DFT results

Formula; Space group; Case; experimental value; Functional; Remark; Result
orthorhombic ordered LiTa0.5Nb0.5O3; Pmm2, no. 25; -; -; PBEsol; doubtful; m_e* 0.47 m_0
monoclinic CdZnMg4O6; Pm, no. 6; ε_biax = -0.5% in the (001) plane; -; PBEsol; -; computed energy gap 2.4 eV
orthorhombic Zn3K2P2Br2; Ima2, no. 46; -; -; PBE; -; formation energy per atom -0.7 eV atom⁻¹
PdNiGeSi; Pmn21; -; -; PBE; -; "a-axis length 3.361 Å; b-axis length 5.713 Å; lattice constant c 6.028 Å; density 7.629 g/cm^3; ⟨d_NN⟩ 2.407 Å"
trigonal Ni4AgCo5; P3m1, no. 156; -; -; PBEsol; -; "density 9.554 g/cm^3; ⟨d_NN⟩ 2.432 Å; a-axis length 2.510 Å; lattice constant c 20.30 Å; average Ag-site bond length (12 nearest neighbors) 2.626 Å"
tetragonal SnSi2Ge3; I-4m2, no. 119; -; -; GFN1-xTB (tight binding); -; average volume per atom 25 Å³ per atom
hexagonal Co2Mg9Ca; P6/mmm, no. 191; under uniaxial strain of +1.6% in the [1-100] direction, other dimensions fixed; -; PBE; -; computed energy gap 0.0 eV
InGaP2; P3m1; -; InGaP2 (phase not stated): band gap 1.8 eV; GW (G₀W₀@PBE); -; computed energy gap 1.3 eV
KAgCl2; P-3m1; -; -; LDA; -; m_e* 0.35 m_0
MnAu2; I4/mmm; -; -; revPBE; -; formation energy per atom -0.2 eV atom⁻¹
rutile iron(II) fluoride; -; -; ordered moment 4.05 μB (for Fe, at a low temperature); PBEsol; -; "G_VRH 28.90 GPa; Young's modulus (Voigt–Reuss–Hill average) 79.83 GPa; largest on-site spin moment 3.487 μB; isotropic Poisson ratio (VRH) 0.381; longitudinal sound velocity v_l (polycrystalline) 5.889 km s⁻¹"
InSbSe2Te; R3m; -; -; LDA; without LO-TO splitting; highest Γ-point phonon frequency 189 cm^-1
cubic NbP (niobium phosphide); Fm-3m, no. 225; -; NbP (non-centrosymmetric tetragonal, I41md): band gap 0 eV (metallic, no gap); HSE06; -; computed energy gap 0.0 eV
AlB2-type hafnium diboride; -; biaxially strained by +2.4% in the (0001) plane, cell otherwise fixed; -; PW91; -; "density of states N(E) averaged over approximately E_F ± 0.2 eV 0.112 states/eV per atom; total energy per atom referenced to zero strain 21.46 meV atom⁻¹; mean in-plane stress σ_∥ (positive = tensile) 14.33 GPa"
tetragonal ordered W0.75Mo0.25O3; I4mm, no. 107; -; -; LAK; -; m_e* 0.29 m_0
tetragonal HgCd2Te3; I-4m2, no. 119; -; -; PBEsol; -; "a-axis length 4.611 Å; lattice constant c 19.40 Å; density 6.510 g/cm^3; ⟨d_NN⟩ 2.814 Å; distance from mercury to the closest atom in its first coordination shell 2.821 Å; maximum distance from Hg to its first-shell neighbors 2.821 Å"
tetragonal AlRuLa2O6; P4/mmm, no. 123; -; -; PBEsol; -; magnetization M 0.0 μB per atom
CuAu-type In0.5Ga0.5As; -; -; -; AM05; -; minimum optical phonon frequency ω_min at the Γ point (imaginary modes negative) 60.42 cm^-1
monoclinic ordered Cd0.75Zn0.25Se; Pm, no. 6; -; -; PET-OMAD-S (machine-learned potential); -; "G_VRH 16.73 GPa; Young's modulus (Voigt–Reuss–Hill average) 45.44 GPa; isotropic Poisson ratio (VRH) 0.358; longitudinal sound velocity v_l (polycrystalline) 3.674 km s⁻¹; transverse acoustic velocity v_T in polycrystalline form 1.728 km s⁻¹; θ_D from the mean sound velocity 193.9 K"
orthorhombic YbCa; Pmmn, no. 59; [100] axis strained uniaxially by -0.75%; -; PBEsol; -; "a-axis length 3.765 Å; b-axis length 5.438 Å; lattice constant c 15.16 Å; density 4.560 g/cm^3; ⟨d_NN⟩ 3.757 Å; distance from calcium to the closest atom in its first coordination shell 3.765 Å"
orthorhombic ordered Mg0.25Cd0.25Zn0.5O; Amm2, no. 38; [010] axis strained uniaxially by -0.8%; -; r²SCAN; -; m_e* 0.23 m_0
AgCuNiBi; F-43m; -; -; WC; -; "density of states N(E) averaged over approximately E_F ± 0.2 eV 0.345 states/eV per atom; average v_F 6.018 10⁵ m/s"
wurtzite MgTe; P63mc; started as Cmc21; volume 33.00 Å³/atom (diffraction); PET-OMat-S (machine-learned potential); -; average volume per atom 35 Å³ per atom
tetragonal ordered HgSe0.5Te0.5; P-4m2, no. 115; -; -; PBE; -; average volume per atom 34 Å³ per atom